Calculated properties

LuNbO4 (P-4m2) | PBEsol | E$_{f}$: -3.06 eV atom⁻¹
Th2CeO6 (Immm), -1.6% uniaxial strain along [001] | PBEsol (remark: doubtful) | CBM effective mass: 8.28 m_0
Zn$_{8}$S$_{5}$Se$_{3}$ (P3m1) | r2SCAN | ε$_{s}$: 8.9
MnCoNiF6 (P42nm) | PBE+U | cell volume per atom: 12.4 Å3/atom
Pb$_{2}$ZrTiO$_{6}$ (I4mm), -2.4% isotropic strain within the (001) plane | PET-MAD-S 1.6 (machine-learned potential) | cell volume per atom: 13.7 Å3/atom
ScInAl$_{2}$O$_{6}$ (R3) | MACE-MPA-0 (machine-learned potential) | cell volume per atom: 10.3 Å3/atom
PbO, atomically thin sheet, +0.5% uniaxial strain along the shortest lattice vector | rev-vdW-DF2 | CBM depth below vacuum: 2.12 eV
KCoF$_{4}$ (Amm2) | PBE+U | cell volume per atom: 15.7 Å3/atom
Ga$_{2}$AlInO$_{6}$ (R3), at 4 gigapascals | PET-MAD-S 1.6 (machine-learned potential) | cell volume per atom: 9.8 Å3/atom
Hf3VC2N2 (P3m1) | PBEsol | E$_{f}$: -0.77 eV atom⁻¹
Si$_{2}$GeSn (Pmma), under uniaxial strain of +0.8% in the [100] direction | LDA | electronic DOS in a window of about ±0.2 eV centered on the Fermi energy: 0.108 states/eV per atom | E$_{strain}$: 0.484 meV atom⁻¹ | uniaxial stress (tension positive): 0.821 GPa
alpha-quartz SiO$_{2}$, under uniaxial strain of +2% in the [0001] direction | PBE | CBM effective mass: 0.51 m_0 [measured: SiO2 (amorphous): electron mass 0.5 m_e (film, tunnelling effective mass, thermally grown thin oxide, Fowler-Nordheim tunnelling)]
In2ScAlO6 (P4/mmm) | PBE | electronic DOS in a window of about ±0.2 eV centered on the Fermi energy: 0.326 states/eV per atom
In$_{2}$AlAs$_{2}$Sb (Imm2), +1.2% isotropic strain within the (010) plane | PBE | E$_{strain}$: 2.637 meV atom⁻¹ | avg. in-plane stress (+ = tension): 1.161 GPa
Li$_{3}$Pb (Fm$\bar{3}$m) | PBE | incompressibility: 26 GPa
Ga$_{2}$B$_{2}$N$_{3}$As (Pmm2) | rev-vdW-DF2 | calculated smallest direct gap: 1.476 eV
VFeCoNi (Pmmm) | WC (remark: doubtful) | magnetization M: 0.45 μB per atom
NaCl-type AgCl, under uniaxial strain of -0.75% in the [110] direction | rSCAN (remark: doubtful) | harmonic mean of the directional hole effective masses: 0.662 m_0
K5AuO2I2 (Pbam), at 4 GPa | PBEsol | cell length a: 6.830 Å | cell parameter along the b axis: 13.43 Å | c: 5.222 Å | ρ: 4.705 g cm⁻³ | average nearest-neighbor distance: 2.555 Å | shortest O–X distance (X in the first shell): 2.004 Å [measured: K5AuO2I2 (Pbam): a = 7.204, b = 14.027, c = 5.511 Å (diffraction, on the paper's own axes)]
Y2O3 (R-3c), -1.6% biaxial strain in the (11-20) plane | WC | E$_{strain}$: 5.144 meV atom⁻¹ | avg. in-plane stress (+ = tension): -3.633 GPa
2H-ZnS, under uniaxial strain of -0.5% in the [0001] direction | PBE | average transverse strain: 0.120 %
polar orthorhombic ZrO$_{2}$ | PBE | calculated smallest direct gap: 3.904 eV [measured: ZrO2 (monoclinic, P21/c): smallest direct gap 5.3 eV (electron energy loss spectroscopy)]
AgNbO$_{3}$ (Cmcm), under uniaxial strain of -1% in the [001] direction | PBEsol | E$_{strain}$: 1.253 meV atom⁻¹ | uniaxial stress (tension positive): -3.023 GPa
AgTlSe$_{2}$ (I4$_{1}$/amd) | vdW-DF-cx (remark: doubtful: it includes the strain energy of another functional's geometry) | energy difference ΔE with respect to the P3m1 phase: -89.68 meV atom⁻¹
ScAl$_{3}$N$_{4}$ (P3m1) | PBEsol (remark: without LO-TO splitting) | ω$_{max}$(Γ): 795 1/cm
Li2TaSbO6 (C2/m) | PET-OMat-S (machine-learned potential) (remark: without LO-TO splitting) | ω$_{max}$(Γ): 760 1/cm
rhombohedral AlF$_{3}$ | PBE (remark: doubtful) | cell length a: 5.050 Å [measured: a = 4.93 Å]
CrMo$_{3}$O$_{12}$ (Pm), under uniaxial strain of +0.5% in the [010] direction | rVV10 (remark: doubtful: the k-points may have missed a band edge, or a crossing of bands) | CBM effective mass: 1.65 m_0
Na$_{2}$CuF$_{4}$ (P2$_{1}$/c) | PBE | calculated E$_{gap}$: 1.03 eV
CdMgSSe (P3m1) | PBE | incompressibility: 49 GPa
B2 RuAl (Pm-3m) | r2SCAN | cell volume per atom: 13.3 Å3/atom [measured: volume 13.39 Å³/atom (diffraction)]
Ga$_{3}$Sb$_{2}$As (I$\bar{4}$m2) | SevenNet-l3i5 (machine-learned potential) | cell volume per atom: 27.4 Å3/atom